Computed values

cubic KNaSe (No. 216) by revPBE+D3(BJ) -> computed widest gap in the density of states around EF 2.269 eV, computed electronic gap between occupied and empty levels 2.269 eV
hexagonal NaSrP (No. 189) by PBE+D3 -> V/N 25.3 Å3/atom
trigonal Co₂PtNi₉ (No. 164) by PET-OMat-S (machine-learned potential) -> bulk modulus K 198 GPa
tetragonal CoCuAl₂ (No. 123), (110) slab, 12.2 Å film by LDA -> D(E) averaged from about 0.2 eV below to about 0.2 eV above EF 0.583 states/eV per atom, largest local spin magnetic moment μ_spin 0.008 μ_B
anduoite (RuAs₂), (100) slab, 8.1 Å film by PBEsol -> mean distance to the closest neighbouring atom 2.391 Å, slab thickness between the outermost nuclei 7.302 Å, shortest interatomic distance 2.365 Å
orthorhombic In₂AlP₃ (No. 44), (100) slab, 8.1 Å film by PBEsol -> conduction band minimum below the vacuum level 4.10 eV
orthorhombic ZrTiSi₂ (No. 31), (100) slab, 7.4 Å film by r2SCAN -> electron work function 3.71 eV
Li4H3O3Br (P21/m) by SCAN -> computed widest gap in the density of states around EF 5.058 eV, computed electronic gap between occupied and empty levels 5.058 eV
KF, (110) film, about 11 Å thick, with Ag for the outermost K by r2SCAN -> conduction band minimum below the vacuum level 4.02 eV
monoclinic Ga₄Al₃InP₈ (No. 6) by PBEsol -> E_f -0.43 eV atom⁻¹
cubic Pd (No. 225) by MEAM (force field) -> V/N 14.7 Å3/atom [experiment: volume 14.71 Å³/atom (diffraction)]
HfV3O8 (Pmmm) by r2SCAN -> D(E) averaged from about 0.4 eV below to about 0.4 eV above EF 0.440 states/eV per atom, spin polarization around the Fermi energy 99.92 %, largest local spin magnetic moment μ_spin 1.147 μ_B
monoclinic Ca₄Hf₃ZrS₁₂ (No. 6) by HSE06+D3(BJ)-ATM -> computed widest gap in the density of states around EF 1.327 eV, computed electronic gap between occupied and empty levels 1.327 eV
orthorhombic Rb₂MnS₂ (No. 72), neutral V_S, 30-atom cell, from the pure elements by r2SCAN (remark: not the ground state) -> formation enthalpy 4.53 eV
GaAlN2, (11-20) film, about 8 Å thick, with In for the outermost Ga by PBEsol -> conduction band minimum below the vacuum level 4.01 eV
D019 Mg₃Sn, neutral V_Sn, 24-atom cell, Sn-rich by PBEsol -> formation enthalpy 1.58 eV